{"compound": "In4NPAs2", "space_group": "P3m1, trigonal", "method": "GFN1-xTB (tight binding)", "V/N [Å3/atom]": 24.6}
{"compound": "alpha-cristobalite SiO2", "space_group": "P41212", "method": "DFT-r2SCAN", "V/N [Å3/atom]": 14.3, "measured": "volume 14.40 Å³/atom (338 K, diffraction)"}
{"compound": "FePt2Ni", "space_group": "P4/mmm, tetragonal", "method": "N12", "V/N [Å3/atom]": 13.1}
{"compound": "Cd2Hg4S3Se3", "space_group": "P3m1, trigonal", "system": "biaxially strained by +3.6% in the (0001) plane", "method": "PET-OMat-S (machine-learned potential)", "V/N [Å3/atom]": 29.9}
{"compound": "IrCu6", "space_group": "R-3m, rhombohedral", "method": "PET-MAD-S 1.6 (machine-learned potential)", "V/N [Å3/atom]": 12.0}
{"compound": "LaCmBr3Cl3", "space_group": "P-6", "system": "+3% uniaxial strain along [11-20]", "method": "DFT-PBEsol", "V/N [Å3/atom]": 27.3}
{"compound": "Ba3FeSn2O9", "space_group": "P-3m1, trigonal", "method": "DFT-r2SCAN", "V/N [Å3/atom]": 13.5}
{"compound": "CaAgTeF", "space_group": "P4/nmm", "system": "-1% uniaxial strain along [001]", "method": "DFT-PBEsol", "V/N [Å3/atom]": 20.0}